DFT results

crystal & symmetry & case & theory & mean atomic volume [Å³ per atom] & observed \\
\hline
monoclinic Cd₃Zn₂SeS₃Te & Cm & - & PBEsol & 25 & - \\
monoclinic intermetallic ZrAuGa & C2/m & - & r2SCAN & 18 & - \\
cubic intermetallic Lu₂NiZn & Fm3̄m & - & SOGGA & 19 & - \\
trigonal sodium indium selenide NaInSe₂ & P3̄m1 & - & LDA & 23 & NaInSe2 (R-3m): volume 23.79 Å³/atom (diffraction) \\
tetragonal calcium silver germanide CaAg₂Ge₂ & I4/mmm & uniaxially strained by -1% along [110] & r2SCAN & 20 & unstrained CaAg2Ge2 (I4/mmm): volume 20.49 Å³/atom (diffraction) \\
cubic intermetallic MoCo₃ & Pm3̄m & - & PBEsol & 11 & MoCo3 (P63/mmc): volume 11.69 Å³/atom (diffraction) \\
AuGaSTe & I212121 & - & HSE06 & 26 & - \\
L12 Mg₃In & - & - & r2SCAN+SOC & 22 & - \\
triclinic AlClBr₂ & P1 & - & PET-MAD-S 1.6+D3(BJ) (machine-learned potential) & 25 & - \\
tetragonal LiAg₂SbS₄ & I4̄ & uniaxially strained by +1% along [110] & HSE06 & 24 & - \\
LiScI4 & P2/m & - & PET-OMat-S+D3(BJ) (machine-learned potential) & 33 & - \\
monoclinic intermetallic Ta₂Ru₂PtCo₃ & C2/m & - & HSE06 & 13 & - \\